Compound & Symmetry & Case & Theory & Remark & ω_max(Γ) [1/cm] & experiment \\
\hline
AgLu2Tl & Fm-3m, #225 & at 6 GPa & DFT (PBEsol) & without LO-TO splitting & 118 & - \\
Li2MgSb2O7 & I4/mmm & - & SevenNet-l3i5+D3(BJ) (machine-learned potential) & without LO-TO splitting & 836 & - \\
α-titanium & P63/mmc, #194 & -2.4% biaxial strain in the (0001) plane, other dimensions held & vdW-DF-C09 & without LO-TO splitting & 231 & - \\
Al4As3P & P3m1, #156 & - & DFT (PBE) & without LO-TO splitting & 421 & - \\
cuprite (cuprous oxide) & - & - & r2SCAN meta-GGA & without LO-TO splitting & 653 & highest zone-centre phonon = 605 cm⁻¹ (cuprite, single crystal, infrared reflectance with Kramers-Kronig transformation) \\
B2 RuZr & Pm-3m, #221 & - & DFT (PBE) & without LO-TO splitting & 181 & - \\
Cs3BiSbBr9 & P3m1 & - & PET-OMAD-S (machine-learned potential) & without LO-TO splitting & 197 & - \\
BST50 (BaSrTi2O6) & P4mm, #99 & +2.4% uniaxial strain along [100] & rigid-ion Morse (force field) & without LO-TO splitting & 694 & - \\
β-GaSe & P63/mmc & -2.25% biaxial strain in the (0001) plane & PBE+D3(BJ) & without LO-TO splitting & 319 & unstrained GaSe (hexagonal layered (beta), P63/mmc): highest zone-centre phonon = 306.4 cm⁻¹ (single crystal, Raman scattering) \\
B4Fe2PtRh & Pm, #6 & - & MACE-MPA-0 (machine-learned potential) & without LO-TO splitting & 612 & - \\
In3V2As3 & R32 & - & PET-OMat-S (machine-learned potential) & without LO-TO splitting & 213 & - \\
strontium disilicide (SrSi2) & P-3m1, #164 & - & DFT (PBE) & without LO-TO splitting & 402 & - \\
O6PbSr2Ti & Fm-3m, #225 & - & DFT (PBE) & without LO-TO splitting & 758 & - \\
Ag3Mg & P63/mmc, #194 & on the lattice of MgCd3 & DFT (PBE) & without LO-TO splitting & 127 & - \\
GeSi9 & I-4m2, #119 & - & DFT (PBE) & without LO-TO splitting & 495 & - \\
K2NbSe6Ta & Pmm2, #25 & - & MACE-MPA-0 (machine-learned potential) & without LO-TO splitting & 289 & - \\
indium monosulfide (InS) & P-6m2, #187 & - & PET-MAD-S 1.6+D3(BJ) (machine-learned potential) & without LO-TO splitting & 304 & InS (Pnnm): highest zone-centre phonon = 317.6 cm⁻¹ (single crystal, 300 K, Raman scattering) \\
Al3As2P & Imm2, #44 & - & PET-OMAD-S (machine-learned potential) & without LO-TO splitting & 413 & - \\
tungsten disulfide (WS2) & - & 2D slab, -0.75% biaxial strain in its plane & MACE-MPA-0 (machine-learned potential) & without LO-TO splitting & 425 & - \\
Li18Si3Sn5 & P3m1, #156 & - & PET-OMat-S (machine-learned potential) & without LO-TO splitting & 417 & - \\
orthorhombic SiSe2 & Ibam & +3% biaxial strain in the (100) plane, other dimensions held & PET-OMat-S+D3(BJ) (machine-learned potential) & without LO-TO splitting & 478 & unstrained SiSe2 (bulk chain structure of edge-sharing tetrahedra, Ibam): highest zone-centre phonon = 515 cm⁻¹ (Raman) \\
AlInPSb & P3m1, #156 & on the lattice of GaAlPSb & DFT-LDA & without LO-TO splitting & 408 & - \\
HZO (HfZrO4) & Cmmm, #65 & +0.5% biaxial strain in the (001) plane & DFT (PBE) & without LO-TO splitting & 755 & - \\
AuCrS2 & P-3m1, #164 & - & MACE-MPA-0 (machine-learned potential) & without LO-TO splitting & 260 & - \\